With DFT-r2SCAN, we obtain for the (11-20) surface plane of InAlO3 [R3m, no. 160] (9.7 Å thin film) an IP of 5.86 eV.
Calculations on the (001) surface plane of lead(II) fluoride (PbF2) [P212121, no. 19] (16.1 Å thin film) with PW91 yield an IP of 6.27 eV.
Calculations on a sheet of Janus SnSSe [P3m1] (3 layers) with PBE+D3(BJ) (remark: doubtful) yield an IP of 6.34 eV.
Calculations on the (100) surface plane of SrCaTi2O6 [I-42m, no. 121] (8.1 Å thin film) with DFT-PBEsol yield an IP of 6.21 eV.
Experiment gives MgO (Fm-3m) an ionisation energy of 6.7 eV (MIES). With DFT (LDA), we obtain for the (001) surface plane of magnesium oxide (MgO) (12.7 Å thin film) an IP of 5.51 eV.
With DFT-PBEsol, we obtain for the (100) surface plane of ordered Si0.5Ge0.5 [I-4m2, no. 119] (H-terminated 3.9 Å slab) an IP of 4.94 eV.
In experiments on In2O3 (Ia-3), the ionisation energy is 8.15 eV. With HSE06@PBE, we obtain for the (10-11) surface plane of corundum-type indium(III) oxide [R-3c, no. 167] (9.2 Å thin film) an IP of 7.97 eV.
Experimentally, SnO2 (rutile, P42/mnm) has an ionisation energy of 8.5 eV. With HSE06@PBE, we obtain for the (10-10) surface plane of tin dioxide (SnO2) [P3121, no. 152] (7.6 Å thin film) an IP of 8.21 eV.
Calculations on an isolated sheet of Bi2SbAsS3Te3 with DFT-PBE (remark: doubtful) yield an IP of 5.99 eV.
Calculations on the (010) surface plane of SnGe2SeTe2 [Cm, no. 8] (4.2 Å thin film) with HSE06@PBE yield an IP of 4.86 eV.
With PBE+D3(BJ), we obtain for the (100) surface plane of magnesium metasilicate (MgSiO3) [C2/m, no. 12] (10.4 Å thin film) an IP of 6.51 eV.
With HSEsol, we obtain for a (001) surface slab of scandium nitride (ScN) (thickness ≈ 9 Å) an IP of 4.12 eV.
Experimentally, GaAs (F-43m) has an ionisation energy of 5.5 eV (photoemission threshold). With PBE0@PBE, we obtain for the (10-10) surface of wurtzite GaAs [P63mc] (6.9 Å film) an IP of 5.67 eV.
Calculations on the (11-20) surface plane of ordered Ga0.4Al0.6As [Cm, no. 8] (6.0 Å thin film) with DFT-r2SCAN yield an IP of 5.50 eV.
Experimentally, WS2 (R3m) has an ionisation energy of 5.74 eV (film, 1 layer). Calculations on an isolated sheet of 3R-tungsten disulfide (3L) with r2SCAN+rVV10 (remark: doubtful) yield an IP of 5.19 eV.
As measured, the (110) surface of GaSb (F-43m) has an ionisation energy of 4.79 eV (single crystal, (110) face, 1x1 surface). With DFT-PBEsol, we obtain for the (110) surface plane of gallium antimonide (GaSb) (13.0 Å thin film) an IP of 4.48 eV.